Simulation summary

chalcopyrite Ga$_{0.5}$Al$_{0.5}$P by GGA-PBE => mean atomic volume 21.1 Å³/atom
alpha-AuTi3 (space group Pm-3m) by EAM (force field) => mean atomic volume 18.1 Å³/atom; vs experimental value: volume 17.83 Å³/atom (diffraction)
monoclinic Al3 As2 In1 P2 (space group C2, monoclinic) by r²SCAN => mean atomic volume 22.9 Å³/atom
hexagonal Hf1 Mn2 (space group P6$_{3}$/mmc, hexagonal) by SevenNet-0 (machine-learned potential) => mean atomic volume 14.1 Å³/atom; vs experimental value: volume 14.79 Å³/atom (diffraction)